Within DFT (PBEsol), orthorhombic ZrVP [Pnma] is found to have a lattice constant a of 6.567 Å, a lattice constant b of 3.478 Å, a lattice constant c of 7.825 Å, a density of 6.435 g/cm³, a mean distance to the nearest neighbour of 2.493 Å and a shortest distance between two atoms of 2.418 Å. As measured, ZrVP (Pnma) has a = 6.602, b = 3.538, c = 7.908 Å (diffraction, on the paper's own axes).
Within DFT (PBEsol), In substituting for Sn in K2Sn2O3 [I213] (1 in 8) is found to have a lattice constant a of 8.308 Å, a mean distance from the doped site to its 3 nearest neighbours of 2.131 Å and a change in volume per atom of -0.301 %.
Within r2SCAN meta-GGA, monoclinic PbMg$_{5}$S$_{2}$Se$_{4}$ [Cm] is found to have a lattice constant a of 18.12 Å, a lattice constant b of 4.179 Å, a lattice constant c of 8.682 Å, a density of 3.667 g/cm³, a mean distance to the nearest neighbour of 2.536 Å and a β of the conventional cell of 102.4 °.
An aluminum-for-titanium substitution in rhombohedral Mg$_{2}$TiGeO$_{6}$ [R3] (1 out of 4) was studied in DFT (PBEsol), where its lattice constant a equals 5.003 Å, its lattice constant c equals 13.74 Å, its mean distance from the doped site to its 6 nearest neighbours equals 1.927 Å and its change in volume per atom equals -0.723 %.
Within r2SCAN meta-GGA, orthorhombic SnSi$_{3}$O$_{8}$ [Cmmm] is found to have a lattice constant a of 6.021 Å, a lattice constant b of 6.212 Å and a lattice constant c of 5.658 Å.
Within DFT (PBEsol), Na substituting for Li in LiBiCl6 [R-3] (1 in 4) is found to have a lattice constant a of 6.325 Å, a lattice constant c of 17.44 Å, a mean distance from the doped site to its 6 nearest neighbours of 2.789 Å and a change in volume per atom of 2.641 %.
Within PBE+D3(BJ), hexagonal Al$_{2}$SeS [P$\bar{6}$m2] is found to have a lattice constant a of 3.639 Å and a lattice constant c of 16.01 Å.
Within DFT (PBEsol), a gallium-for-aluminum substitution (site 5 of 8) in orthorhombic Ti$_{3}$MoAl$_{8}$ [Imm2] (6.25% Ga doping) (remark: doubtful: the cells may differ in a second way, such as a distortion that only some of them made, so their differences needn't come from the stated change) is found to have a lattice constant a of 3.898 Å, a lattice constant b of 3.928 Å, a lattice constant c of 24.02 Å, a mean distance from the doped site to its 12 nearest neighbours of 2.804 Å and a change in volume per atom of -0.214 %.
Within DFT (PBEsol), orthorhombic BiTaTe$_{4}$ [Pmn2$_{1}$] is found to have a lattice constant a of 3.843 Å, a lattice constant b of 7.470 Å, a lattice constant c of 12.84 Å, a density of 8.110 g/cm³, a mean distance to the nearest neighbour of 2.811 Å and a shortest distance between two atoms of 2.691 Å.
Within PBE+D3(BJ), a lead-for-antimony substitution (5-fold site) in monoclinic Sb$_{2}$SSeI$_{2}$ [P2$_{1}$/m] (12.5% Pb doping) is found to have a lattice constant a of 8.630 Å, a lattice constant b of 4.066 Å, a lattice constant c of 10.27 Å, a mean distance from the doped site to its 5 nearest neighbours of 3.095 Å and a change in volume per atom of 0.599 %.
Within DFT (PBE), Cl substituting for S (next to 3 Cd and 1 Zn) in CdZnSSe [P3m1] (1 in 8) is found to have a lattice constant a of 4.126 Å, a lattice constant c of 13.72 Å, a mean distance from the doped site to its 4 nearest neighbours of 2.726 Å and a change in volume per atom of 1.877 %.
Within DFT (PBE), a barium-for-yttrium substitution (site 2 of 2) in monoclinic Y$_{2}$TaNbO$_{8}$ [C2] (1 out of 4) is found to have a lattice constant a of 7.442 Å, a lattice constant b of 11.26 Å, a lattice constant c of 5.297 Å, a mean distance from the doped site to its 8 nearest neighbours of 2.656 Å and a change in volume per atom of 7.429 %.
Within r2SCAN meta-GGA, Ta2O5 [C2/m] is found to have a lattice constant a of 8.440 Å, a lattice constant b of 6.802 Å, a lattice constant c of 5.553 Å and a β of the conventional cell of 129.8 °.
A bismuth-for-sulfur substitution (site 1 of 5) in trigonal Cd$_{3}$Hg$_{3}$S$_{5}$Se [P3m1] (6.67% Bi doping) was studied in r2SCAN meta-GGA, where its lattice constant a equals 4.232 Å, its lattice constant c equals 20.89 Å, its mean distance from the doped site to its 4 nearest neighbours equals 2.803 Å and its change in volume per atom equals 2.331 %.
Within DFT (PBEsol), tetragonal AgTlI$_{2}$ [I4/mcm] is found to have a lattice constant a of 8.206 Å, a lattice constant c of 7.574 Å, a density of 7.372 g/cm³, a mean distance to the nearest neighbour of 3.009 Å and a mean distance from Tl to its 14 nearest neighbours of 3.745 Å. When it is measured, a = 8.35, c = 7.66 Å (300 K, X-ray diffraction).
A carbon-for-nitrogen substitution (next to 1 Nb and 1 Ta) in monoclinic Ta$_{3}$NbN$_{4}$O$_{4}$ [Cm] (8.33% C doping) was studied in r2SCAN meta-GGA, where its lattice constant a equals 13.11 Å, its lattice constant b equals 3.860 Å, its lattice constant c equals 6.748 Å, its mean distance from the doped site to its 2 nearest neighbours equals 1.996 Å and its change in volume per atom equals 0.658 %.
Within PBE+D3(BJ), a phosphorus-for-sulfur substitution (next to 3 W) in trigonal WNbS$_{2}$Se$_{2}$ [P3m1] (1 out of 8) is found to have a lattice constant a of 3.301 Å, a lattice constant c of 12.22 Å, a mean distance from the doped site to its 3 nearest neighbours of 2.421 Å and a change in volume per atom of -0.297 %.
Within DFT (PBEsol), rhombohedral Mg$_{2}$GeSiO$_{6}$ [R3] is found to have a lattice constant a of 4.862 Å and a lattice constant c of 13.66 Å.
Ni was studied in DFT (PBE), where its lattice constant a equals 3.517 Å. Experimentally, it has a = 3.52 Å (fcc, 298 K).
Within r2SCAN meta-GGA, a phosphorus-for-sulfur substitution in rhodplumsite (Rh$_{3}$Pb$_{2}$S$_{2}$) (1 out of 8) is found to have a lattice constant a of 5.738 Å, a lattice constant c of 14.00 Å, a mean distance from the doped site to its 3 nearest neighbours of 2.277 Å and a change in volume per atom of -0.313 %.
A tellurium-for-antimony substitution in tetragonal Al$_{5}$As$_{4}$Sb [I$\bar{4}$] (1 out of 4) was studied in DFT (PBE), where its lattice constant a equals 9.207 Å, its lattice constant c equals 5.838 Å, its mean distance from the doped site to its 4 nearest neighbours equals 2.747 Å and its change in volume per atom equals -0.088 %.
MgGeN2 [R3m] was studied in DFT (PBEsol), where its lattice constant a equals 3.200 Å, its lattice constant c equals 16.22 Å, its density equals 4.329 g/cm³, its mean distance to the nearest neighbour equals 1.877 Å and its shortest distance between two atoms equals 1.760 Å. When MgGeN2 (Pna21) is measured, the density is 4.41 g/cm³ (X-ray density, X-ray powder diffraction).
orthorhombic Cu$_{2}$ClBr [Pmc2$_{1}$] was studied in DFT (PBEsol), where its lattice constant a equals 3.835 Å, its lattice constant b equals 6.615 Å, its lattice constant c equals 6.347 Å, its density equals 5.000 g/cm³, its mean distance to the nearest neighbour equals 2.315 Å and its shortest distance between two atoms equals 2.275 Å.
Within DFT (PBEsol), a tellurium-for-arsenic substitution in trigonal In$_{3}$NPAs [P3m1] (1 out of 9) is found to have a lattice constant a of 3.996 Å, a lattice constant c of 9.960 Å, a mean distance from the doped site to its 4 nearest neighbours of 2.787 Å and a change in volume per atom of 1.128 %.